Computed values

crystal & space group & system & method & remark & result & lab value \\
\hline
BeZnSi$_2$P$_4$ & C2 & - & DFT-r2SCAN & - & unit-cell parameter a 7.409 Å; length of lattice vector b 10.35 Å; c-axis length 5.240 Å; calculated density 2.975 g/cm3; average nearest-neighbor distance 2.229 Å & - \\
SrAg$_4$Zn & P$\bar{6}$m2 & (0001)-plane biaxial strain: +2% & DFT-r2SCAN & - & unit-cell parameter a 5.879 Å; c-axis length 4.327 Å; calculated density 7.494 g/cm3; average nearest-neighbor distance 2.845 Å; shortest Zn–neighbor distance in the first coordination shell 2.726 Å; largest Zn–ligand distance in the first coordination shell 2.726 Å & - \\
CH$_4$N$_2$Se & Pmc2$_1$ & at a pressure of 1 GPa & HSE06+D3 & - & unit-cell parameter a 8.566 Å; calculated density 2.311 g/cm3; average nearest-neighbor distance 1.159 Å; shortest Se–neighbor distance in the first coordination shell 1.863 Å; largest Se–ligand distance in the first coordination shell 1.863 Å; volume change -8.119 % & - \\
SrTa$_2$O$_6$ & P4/mmm & (001)-plane biaxial strain: +1% & DFT-HSE06 & - & unit-cell parameter a 3.968 Å; c-axis length 7.917 Å; calculated density 7.266 g/cm3; average nearest-neighbor distance 2.051 Å; shortest Ta–neighbor distance in the first coordination shell 1.905 Å; largest Ta–ligand distance in the first coordination shell 2.053 Å & - \\
Hf2TiRu & P4/mmm & +0.75% biaxial strain in the (001) plane & DFT-r2SCAN & - & unit-cell parameter a 3.248 Å; c-axis length 6.973 Å; calculated density 11.42 g/cm3; average nearest-neighbor distance 2.840 Å; shortest Hf–neighbor distance in the first coordination shell 2.795 Å; largest Hf–ligand distance in the first coordination shell 3.248 Å & - \\
Cr$_2$VNb$_2$N$_5$ & P$\bar{1}$ & C2/m site ordering & DFT-r2SCAN & - & unit-cell parameter a 3.019 Å; length of lattice vector b 5.201 Å; c-axis length 6.794 Å; calculated density 7.008 g/cm3; average nearest-neighbor distance 2.085 Å & - \\
Hf$_3$VS$_2$Se$_6$ & P3m1 & - & rev-vdW-DF2 & - & unit-cell parameter a 3.634 Å; c-axis length 24.02 Å; calculated density 6.795 g/cm3; average nearest-neighbor distance 2.590 Å & - \\
cubic Y2O3 & Ia-3 & - & DFT-r2SCAN & - & unit-cell parameter a 10.61 Å; calculated density 5.021 g/cm3; average nearest-neighbor distance 2.251 Å; minimum pair distance r$_{min}$ around Y sites 2.248 Å & a = 10.62 Å (D5_3 (bixbyite type), diffraction), density = 5.01 g/cm³ (298 K) \\
VPt$_2$S$_6$ & P$\bar{3}$m1 & - & r2SCAN+D3(BJ) & - & unit-cell parameter a 3.482 Å; c-axis length 15.71 Å; calculated density 6.378 g/cm3; average nearest-neighbor distance 2.384 Å & - \\
rock-salt RbH & Fm$\bar{3}$m & - & DFT-PBEsol & - & unit-cell parameter a 5.927 Å; calculated density 2.759 g/cm3; average nearest-neighbor distance 2.963 Å & a = 6.037 Å (X-ray diffraction), density = 2.59 g/cm³ (rock salt, X-ray density) \\
TaSSe & - & atomically thin sheet & DFT-r2SCAN & - & unit-cell parameter a 3.405 Å; average nearest-neighbor distance 2.515 Å; out-of-plane distance between the outermost atoms 3.203 Å; shortest Se–neighbor distance in the first coordination shell 2.603 Å; largest Se–ligand distance in the first coordination shell 2.603 Å & - \\
TiNb11 & Immm & - & DFT-r2SCAN & - & unit-cell parameter a 4.651 Å; length of lattice vector b 9.358 Å; c-axis length 9.873 Å; calculated density 8.269 g/cm3; average nearest-neighbor distance 2.832 Å; shortest Ti–neighbor distance in the first coordination shell 2.862 Å & - \\
CuAl$_2$S$_3$I & Cm & - & DFT-HSE06 & - & unit-cell parameter a 12.74 Å; length of lattice vector b 3.734 Å; c-axis length 6.764 Å; calculated density 3.567 g/cm3; average nearest-neighbor distance 2.306 Å; lattice parameter β (conventional cell) 99.77 degrees & - \\
Sn2HfSiO6 & R3 & - & r2SCAN+rVV10 & - & unit-cell parameter a 5.060 Å; c-axis length 20.38 Å; calculated density 5.952 g/cm3; average nearest-neighbor distance 1.897 Å & - \\
ordered Na$_2$Li$_2$Hf$_{0.5}$Ti$_{0.5}$O$_4$ & P$\bar{1}$ & - & DFT-r2SCAN & - & unit-cell parameter a 5.638 Å; length of lattice vector b 6.256 Å; c-axis length 6.260 Å; calculated density 3.857 g/cm3; average nearest-neighbor distance 2.014 Å; shortest Ti–neighbor distance in the first coordination shell 1.949 Å & - \\
VTeS & P2/m & in the ferromagnetic phase & r2SCAN+D3(BJ) & - & unit-cell parameter a 5.977 Å; length of lattice vector b 3.341 Å; c-axis length 6.481 Å; calculated density 5.436 g/cm3; average nearest-neighbor distance 2.469 Å; lattice parameter β (conventional cell) 96.28 degrees & - \\
Ti$_5$Co$_4$Al & P4/mmm & - & DFT-PBEsol & - & unit-cell parameter a 2.879 Å; c-axis length 16.15 Å; calculated density 6.227 g/cm3; average nearest-neighbor distance 2.563 Å & - \\
FeCo$_2$PdNi$_4$ & P$\bar{4}$m2 & - & DFT-PBEsol & - & unit-cell parameter a 3.549 Å; c-axis length 7.027 Å; calculated density 9.661 g/cm3; average nearest-neighbor distance 2.464 Å & - \\
TmZnAl & P6$_3$/mmc & - & DFT-PBEsol & - & unit-cell parameter a 4.484 Å; c-axis length 6.826 Å; calculated density 7.302 g/cm3; average nearest-neighbor distance 2.759 Å & - \\
Zr$_3$O & P6$_3$22 & - & DFT-r2SCAN & - & unit-cell parameter a 5.652 Å; c-axis length 5.197 Å; calculated density 6.691 g/cm3; average nearest-neighbor distance 2.274 Å; shortest Zr–neighbor distance in the first coordination shell 2.274 Å; largest Zr–ligand distance in the first coordination shell 2.274 Å & Zr3O (P6322): a = 5.617, c = 5.185 Å (powder, doped, neutron diffraction) \\
Mg$_4$MnPd$_5$ & P4/mmm & - & DFT-r2SCAN & not the ground state & unit-cell parameter a 3.040 Å; c-axis length 16.82 Å; calculated density 7.305 g/cm3; average nearest-neighbor distance 2.723 Å & - \\
Au$_2$In$_4$Sn & I4mm & uniaxial strain ∥ [001]: -1.2% & DFT-r2SCAN & - & unit-cell parameter a 3.318 Å; c-axis length 29.60 Å; calculated density 9.906 g/cm3; average nearest-neighbor distance 3.029 Å; shortest In–neighbor distance in the first coordination shell 2.973 Å; largest In–ligand distance in the first coordination shell 3.711 Å & - \\
Ce$_3$Co$_2$Zn$_2$ & C2/m & at a pressure of 3 GPa & DFT-r2SCAN & - & unit-cell parameter a 11.18 Å; length of lattice vector b 3.392 Å; c-axis length 7.416 Å; calculated density 8.217 g/cm3; average nearest-neighbor distance 2.515 Å; shortest Ce–neighbor distance in the first coordination shell 2.434 Å & - \\
Mo2VReS8 & Imm2 & - & r2SCAN+D3(BJ) & - & unit-cell parameter a 3.140 Å; length of lattice vector b 24.57 Å; c-axis length 5.450 Å; calculated density 5.416 g/cm3; average nearest-neighbor distance 2.371 Å; shortest Re–neighbor distance in the first coordination shell 2.369 Å & - \\